YBi3Se4F4 [#156]; rVV10; compression modulus 29 GPa
HfTiMoCu [#99]; PBEsol; compression modulus 152 GPa
Li2MgZnAs2 [P-4m2]; PBEsol; compression modulus 54 GPa
Li2RbPS4 [#121]; SOGGA; compression modulus 31 GPa
Ti3Ag2Ga [P4/mmm]; PBEsol; compression modulus 129 GPa
LiNbO3-type magnesium metatitanate; MACE-MPA-0 (machine-learned potential); compression modulus 155 GPa; vs experimental value: MgTiO3 (R-3): bulk modulus = 161 GPa (single crystal, high-pressure single-crystal X-ray diffraction)
ZrSn2Se6 [#12]; rVV10; compression modulus 35 GPa
Au2CdSiSe2STe [Cm]; PBEsol; compression modulus 36 GPa
SrZnSi3 [I4mm]; PET-OMAD-S (machine-learned potential); compression modulus 69 GPa
MgSnPAs [#24]; PBEsol; compression modulus 55 GPa
ordered Cd0.6Zn0.4S0.8Se0.2 [#160]; MACE-MPA-0 (machine-learned potential); compression modulus 52 GPa
ZrTi2Mo [#123]; EAM (force field) (remark: doubtful: it relaxed to a cell whose proportions differ from the given one's by over 8%); compression modulus 146 GPa
CaNiC [#131]; SevenNet-0 (machine-learned potential); compression modulus 122 GPa
IrAu3 [I4/mmm]; PET-MAD-S 1.6 (machine-learned potential); compression modulus 180 GPa
In3GaAs2Sb2 [Pmm2]; PBEsol; compression modulus 50 GPa
mercuric selenide [#59]; PBEsol; compression modulus 31 GPa; vs experimental value: HgSe (F-43m): bulk modulus = 53.8 GPa
Ba4O3 [P-43m]; PBEsol; compression modulus 35 GPa
BaIrZn3 [I4mm]; PET-OMAD-S (machine-learned potential) (remark: doubtful: it relaxed to a cell whose proportions differ from the given one's by over 8%); compression modulus 61 GPa
Ti3Al5 [Fmm2]; EAM (force field) (remark: doubtful: it relaxed to a cell whose proportions differ from the given one's by over 8%); compression modulus 49 GPa
ordered In0.75Ga0.25P0.75Sb0.25 [#25]; MACE-MPA-0 (machine-learned potential); compression modulus 57 GPa
ScPdAgZn [#216]; PBEsol; compression modulus 120 GPa
ZrHgTe2 [R-3m]; PET-OMAD-S (machine-learned potential); compression modulus 30 GPa
Ca2SiSe5 [#8]; r2SCAN; compression modulus 34 GPa
Rb2AgInI4 [#10]; PET-MAD-S 1.6 (machine-learned potential); compression modulus 14 GPa